{"compound": "trigonal HgZn₃S₄", "space_group": "P3m1", "system": "biaxially strained by -2% in the (10-10) plane", "method": "PBEsol", "c lattice constant [Å]": 12.57, "density [g cm⁻³]": 5.382, "average nearest-neighbour interatomic distance [Å]": 2.323, "shortest center-to-vertex distance in the Hg coordination polyhedron [Å]": 2.475, "longest Hg–neighbour distance in the first coordination sphere [Å]": 2.490, "perpendicular strain ε⊥ along the (10-10) normal [%]": 1.993}
{"compound": "orthorhombic TiMoN₂", "space_group": "Pmm2", "system": "biaxially strained by +2% in the (100) plane", "method": "PBEsol", "V/N [Å³ per atom]": 10}
{"compound": "tetragonal CoPtAl₂", "space_group": "P4/mmm", "system": "biaxially strained by +1% in the (001) plane", "method": "optB86b-vdW", "magnetic moment per atom [μB/atom]": 0.2}
{"compound": "BiSb3Se2Te4", "system": "sheet, +1% uniaxial strain along a shortest lattice vector, other dimensions held", "method": "HSE06@PBE", "remark": "doubtful: the step to a band edge, which was taken from another method's bands, may not hold here", "valence band maximum below the vacuum level [eV]": 5.3}
{"compound": "tetragonal CdHgSe₂", "space_group": "P-4m2", "system": "3 GPa", "method": "Stillinger-Weber (force field)", "V/N [Å³ per atom]": 26}
{"compound": "monoclinic Cd₂Zn₂Se₃Te", "space_group": "Cm", "system": "biaxially strained by -4.5% in the (001) plane", "method": "PBEsol", "V/N [Å³ per atom]": 25}
{"compound": "monoclinic MgInSe₂I", "space_group": "P2/m", "method": "PET-MAD-S 1.6 (machine-learned potential)", "ΔEf [eV per atom]": -0.8}
{"compound": "TaW2MoS8", "space_group": "Pmm2", "method": "rVV10", "remark": "doubtful: it includes the strain energy of another functional's geometry", "ΔEf [eV per atom]": -1.0}
{"compound": "beta-Fe₂PO₅", "system": "uniaxial strain ∥ [110]: -0.5%", "experimental value": "unstrained Fe2PO5 (I41/amd): volume 11.08 Å³/atom (293 K, diffraction)", "method": "PBEsol", "V/N [Å³ per atom]": 11}
{"compound": "CsCl-type rhodium aluminide", "experimental value": "density 8.1 g/cm³ (X-ray), a = 2.98 Å (CsCl type)", "method": "PBEsol", "density [g cm⁻³]": 8.207, "average nearest-neighbour interatomic distance [Å]": 2.575, "cell parameter a [Å]": 2.973, "mean distance d_avg of the 8 nearest atoms from the Al site [Å]": 2.575}
{"compound": "CoFe", "space_group": "Cmmm", "experimental value": "CoFe (Pm-3m): saturation moment per atom 2.5 μB (0 K)", "method": "PBEsol", "magnetic moment per atom [μB/atom]": 2.1}
{"compound": "tetragonal InGa₃Al₂P₆", "space_group": "P-4m2", "method": "PBEsol", "directionally averaged hole effective mass (harmonic mean) [m0]": 0.255}
{"compound": "Mg2HfSnO6", "space_group": "P4/mmm", "method": "SevenNet-0 (machine-learned potential)", "V/N [Å³ per atom]": 13}
{"compound": "monoclinic Cd₃Mg₃SeTe₅", "space_group": "Cm", "method": "PET-OMat-S (machine-learned potential)", "incompressibility [GPa]": 36}
{"compound": "MnP-type PdGe", "space_group": "Pnma", "system": "+1% uniaxial strain along [100]", "experimental value": "PdGe (Pnma): a = 5.8, b = 3.5 Å (powder, X-ray diffraction, on the paper's own axes)", "method": "PBE", "cell parameter a [Å]": 5.893, "b [Å]": 3.551, "c lattice constant [Å]": 6.335, "density [g cm⁻³]": 8.971, "average nearest-neighbour interatomic distance [Å]": 2.523, "shortest center-to-vertex distance in the Ge coordination polyhedron [Å]": 2.523}
{"compound": "monoclinic Ag₂In₂GeS₆", "space_group": "Cc", "system": "shear strain of +2.25% between the [010] and [001] directions", "method": "PBEsol", "directionally averaged hole effective mass (harmonic mean) [m0]": 0.931, "ΔE vs. the undeformed cell [meV atom⁻¹]": 0.715, "shearing stress (τ) [GPa]": 0.465}
{"compound": "trigonal Co₃Cu₂", "space_group": "P3m1", "system": "biaxially strained by +1% in the (0001) plane", "method": "PBE", "magnetic moment per atom [μB/atom]": 1.0}
{"compound": "trigonal HfSiC₂", "space_group": "P3m1", "method": "PBEsol", "remark": "without LO-TO splitting", "highest Γ-point phonon frequency [cm⁻¹]": 782}
{"compound": "tetragonal InAuO", "space_group": "P4/mmm", "method": "PBEsol", "ΔEf [eV per atom]": 0.0}
{"compound": "matlockite (PbFCl)", "space_group": "P4/nmm", "system": "under biaxial strain of -3% in the (100) plane, other dimensions fixed", "method": "PBEsol", "ΔE vs. the undeformed cell [meV atom⁻¹]": 15.46, "mean in-plane stress (negative in compression) [GPa]": -4.512}
{"compound": "tetragonal Ag₃Cl₂Br", "space_group": "I4/mmm", "method": "PBE", "wavenumber of the lowest-lying optical phonon at the Brillouin zone centre (negative if imaginary) [cm⁻¹]": 12.45}
{"compound": "rhombohedral Pb₃Si₃N₈", "space_group": "R3", "method": "PBEsol", "remark": "doubtful: the gap is so narrow that the bands may be inverted", "effective mass of electrons [m0]": 0.13}
{"compound": "cubic CuIn₄GaS₈", "space_group": "F-43m", "method": "LDA", "N(E) within ~0.4 eV of EF [states/eV per atom]": 0.066, "modulus of rigidity (Hill average) [GPa]": 29.84, "E_VRH [GPa]": 80.12, "second-order elastic constant C11 [GPa]": 107.6, "second-order elastic constant C12 [GPa]": 73.44, "second-order elastic constant C44 [GPa]": 43.38}
{"compound": "hexagonal LiPd", "space_group": "P-6m2", "system": "biaxially strained by -1.5% in the (10-10) plane", "method": "PBEsol", "wavenumber of the lowest-lying optical phonon at the Brillouin zone centre (negative if imaginary) [cm⁻¹]": 189.8}
{"compound": "monoclinic W₃Mo", "space_group": "P2/m", "system": "shear strain of +1.5% between the [001] and [010] directions", "method": "PBEsol", "average nearest-neighbour interatomic distance [Å]": 2.712, "shortest center-to-vertex distance in the Mo coordination polyhedron [Å]": 2.711, "longest Mo–neighbour distance in the first coordination sphere [Å]": 2.747}
{"compound": "cubic LaPbAlTiO₆", "space_group": "F-43m", "method": "HSE03", "theoretical direct band gap [eV]": 3.816}
{"compound": "tetragonal Sr₂HfZrO₆", "space_group": "P4/mmm", "system": "6 GPa", "method": "PBEsol", "modulus of rigidity (Hill average) [GPa]": 107.4, "E_VRH [GPa]": 272.4, "second-order elastic constant C11 [GPa]": 330.8, "second-order elastic constant C12 [GPa]": 168.8, "second-order elastic constant C13 [GPa]": 87.50}
{"compound": "tetragonal YScN₂", "space_group": "P4/mmm", "method": "rev-vdW-DF2", "ΔEf [eV per atom]": -2.0}
{"compound": "CuAu-ordered Ga2PAs", "space_group": "P-4m2", "method": "PET-OMAD-S (machine-learned potential)", "V/N [Å³ per atom]": 21}
{"compound": "monoclinic InGa₃N₄", "space_group": "Pm", "method": "PBEsol", "directionally averaged hole effective mass (harmonic mean) [m0]": 0.336}
{"compound": "tetragonal La₂Cu₂Ag", "space_group": "P4/mbm", "method": "r2SCAN", "V/N [Å³ per atom]": 23}
{"compound": "CdZn7S8", "space_group": "P3m1", "system": "+1.8% shear strain between [0001] and [1-100]", "method": "PET-OMAD-S+D3(BJ) (machine-learned potential)", "ΔE vs. the undeformed cell [meV atom⁻¹]": 0.495, "shearing stress (τ) [GPa]": 0.458}